Task: estimate the HSEsol result for In4Se3 (Pnnm).
Answer: heat of formation -0.51 eV per atom

Q: What does DFT (PBE) give for orthorhombic holmium orthocobaltite?
A: The heat of formation is -2.30 eV per atom.

Task: estimate the PBE+D3 result for delta-Y2S3 (P21/m).
Answer: heat of formation -2.19 eV per atom
Measurements on it find a formation enthalpy of -1180 kJ/mol (298 K).

Q: What does HSEsol give for A15 Nb3Ge (Pm-3n)?
A: The heat of formation is -0.41 eV per atom.

Q: What does r2SCAN+D4 give for D024 TiPd3 (P6_3/mmc)?
A: The heat of formation is -0.66 eV per atom.
As measured, TiPd3 (P63/mmc) has a formation enthalpy of -260 kJ/mol.

Task: estimate the vdW-DF3-opt2 result for corundum-type dititanium trioxide (R-3c).
Answer: heat of formation -3.13 eV per atom
In experiments on it, the formation enthalpy is -1520.9 kJ/mol (β, 298 K).

Q: What does vdW-DF2 give for Li2ZnSnSe4 (Pc)?
A: The heat of formation is -0.88 eV per atom.

Q: What does MS2 give for berthierite (FeSb2S4) (Pnma)?
A: The heat of formation is -0.34 eV per atom.
In the lab, it shows a formation enthalpy of -256.2 kJ/mol (298.15 K, critical compilation of equilibrium and calorimetric data).

Q: What does HSE06 hybrid DFT give for NaCl-type strontium monoselenide?
A: The heat of formation is -2.26 eV per atom.
Experimentally, it has a formation enthalpy of -385.8 kJ/mol, or -1.999 eV/atom (298 K).

Task: estimate the PET-OMATPES (a learned potential that was trained on r2SCAN), at its own relaxed structure and not DFT's result for rocksalt cerium(III) nitride.
Answer: heat of formation -1.72 eV per atom
In experiments on it, the formation enthalpy is -326 kJ/mol (rock salt).

Q: What does HSEsol give for half-Heusler HfPdSn (F-43m)?
A: The heat of formation is -0.90 eV per atom.

Task: estimate the r2SCAN+D3 result for galena (lead sulphide) (Fm-3m).
Answer: heat of formation -0.68 eV per atom
As measured, it has a formation enthalpy of -0.5203 eV/atom (298 K).

Task: estimate the PBE0 result for cubic rubidium calcium trifluoride.
Answer: heat of formation -3.59 eV per atom

Task: estimate the B3LYP result for antifluorite dipotassium telluride.
Answer: heat of formation -1.27 eV per atom

Q: What does BEEF-vdW, with its ensemble's spread give for L12 PdCu3 (Pm-3m)?
A: The heat of formation is -0.10 eV per atom.

Q: What does SCAN give for beta-HfB2O5?
A: The heat of formation is -3.04 eV per atom.